Compound	Space group	System	experiment	Theory	Remark	Result
NbTlTeO6	Ima2	-	-	DFT (r2SCAN)	-	computed band gap 3.14 eV
UO6S	P21/c	-	-	hybrid DFT (HSE06)	-	computed band gap 4.19 eV
YNi6Pt24Pb	P4/mmm	-	-	DFT (r2SCAN)	with spin-orbit coupling	ΔE vs. competing phases 53 meV atom⁻¹
MgCdGe2AsP3	P1	-	-	r2SCAN+rVV10	-	total magnetic moment per atom 0.00 μB/atom
AlRu3	P63/mmc	(0001) face	-	DFT (r2SCAN)	-	electron work function 4.79 eV
alpha-Ga4GeO8	C2/m	-	-	DFT (r2SCAN)	-	bulk modulus B 176 GPa
Nd6O7Se2	P-3m1	(01-13) face	-	DFT (r2SCAN)	on (01−13), with the saddle 0.75 eV below the gas	r2SCAN E_act for surface dissociation of H2O (gas-phase initial state) 0.00 eV
Be3Co2Si	P4mm	-	-	DFT (r2SCAN)	-	bulk modulus B 184 GPa
wurtzite BeS	P63mc	-	BeS (F-43m): formation enthalpy = -238 kJ/mol (298 K)	r2SCAN+rVV10	-	formation energy from the elements -1.23 eV atom⁻¹
AlSmCaGeO6	Pc	-	-	DFT (r2SCAN)	-	volumetric mass density 6.15 g/cc
MgLiOF	Pnma	-	-	hybrid DFT (HSE06)	-	computed smallest valence-to-conduction band separation at the same k-point 5.87 eV
Al3O4F	Cmcm	-	-	DFT (r2SCAN)	-	volume 10.1 A^3/atom
cubic Pr2O3	-	ion: H, by: interstitial, directions: 3	-	a learned potential (on structures that it relaxed and DFT didn't)	-	ML-potential 3D percolation barrier for interstitial H migration 0.88 eV
ZnCl2	P-3m1	-	ZnCl2 (P21/c): volume = 25.33 Å³/atom (diffraction)	r2SCAN+rVV10	-	volume 20.9 A^3/atom
HfMgCu2O4	Pnnm	-	-	DFT (r2SCAN)	-	shear modulus G 49 GPa; E-modulus 130 GPa
RbCsP2S6	Pmmn	-	-	hybrid DFT (HSE06)	-	computed band gap 2.92 eV
W3Te3Se	R-3	-	-	r2SCAN+rVV10	-	formation energy from the elements -0.13 eV atom⁻¹
Heusler AlNbCo2	Fm-3m	-	-	DFT (r2SCAN)	-	volume 13.1 A^3/atom
ZrBaO3	Imma	-	ZrBaO3 (Pm-3m): electronic permittivity = 4	DFT (r2SCAN)	-	electronic part of the relative permittivity at the r²SCAN level 4.48
Mo2Ca2SrBa3O12	P-4m2	(101) face	-	DFT (r2SCAN)	perhaps lowered by a distortion	surface energy 1.08 J m-2
fluorite-type Al2Pt	Fm-3m	-	volume = 17.20 Å³/atom (diffraction)	DFT (r2SCAN)	-	volume 17.1 A^3/atom
Th3Y4CsAs6Te2	R-3m	-	-	DFT (r2SCAN)	-	shear modulus G 39 GPa; E-modulus 97 GPa
Ba23Sr6NiO30	P1	-	-	PBE0	-	computed band gap 4.37 eV
BaPuO3	Pnma	-	formation enthalpy = -1661 kJ/mol (a second-law value, by Knudsen-cell mass spectrometry)	r2SCAN+rVV10	-	formation energy from the elements -3.39 eV atom⁻¹